Computed values

Ag8 Ni1 (space group I4/mmm) by HSE06 -> calculated bandgap 0.00 eV
Al4 In1 P2 Sb3 (space group Imm2), +1.5% uniaxial deformation along [001] by revPBE0 -> calculated bandgap 2.12 eV
Ga5 H9 (space group I4mm), under an applied pressure of 1 GPa by r2SCAN+D3(BJ) -> calculated bandgap 2.41 eV
PbCd5Se4Te2 (space group P3m1) by LDA+U -> calculated bandgap 0.15 eV
Cd2 S1 Se5 Zn4 (space group Cm) by r2SCANh -> calculated bandgap 2.05 eV
carbon diselenide (space group Pbcn), under an applied pressure of 4 GPa by AK13 -> calculated bandgap 1.53 eV
Mo₂GaC MAX phase (space group P6₃/mmc), +0.75% uniaxial deformation along [112̄0] by r²SCAN -> calculated bandgap 0.00 eV; vs observed: unstrained Mo2GaC (P63/mmc): band gap = 0 eV (a metal, no gap)
Ag2 Cu1 Nb1 S3 Te1 (space group Cc) by GW (G0W0 from r2SCAN) -> calculated bandgap 2.45 eV
Ba1 Nb5 O8 (space group P4/m), +1.5% equibiaxial strain in (001), other strain components zero by r2SCAN+SOC -> calculated bandgap 0.00 eV
C14H24Ge2 (space group C2/m) by rVV10 -> calculated bandgap 4.39 eV
Br1 O2 U1 (space group Cmcm), +2.4% uniaxial deformation along [100] by HSE06+D3(BJ) -> calculated bandgap 2.38 eV
CF5NS2 (space group P-1), -1% biaxial strain in the (100) plane by r2SCAN+D3(BJ) -> calculated bandgap 3.49 eV
Ga2 S1 Sb2 Se5 (space group Cm), -0.75% uniaxial deformation along [001] by HSE06+D3 -> calculated bandgap 0.73 eV
Al4 Co3 Cu1 (space group P2/m), uniaxial strain ∥ [001]: +3.6%, transverse dimensions constant by PBEsol+DMFT -> calculated bandgap 0.00 eV
AsGaCl6 (space group R-3) by r²SCAN -> calculated bandgap 2.30 eV
Pt3HfTeSe7 (space group P3m1), at 1 GPa by LDA -> calculated bandgap 0.00 eV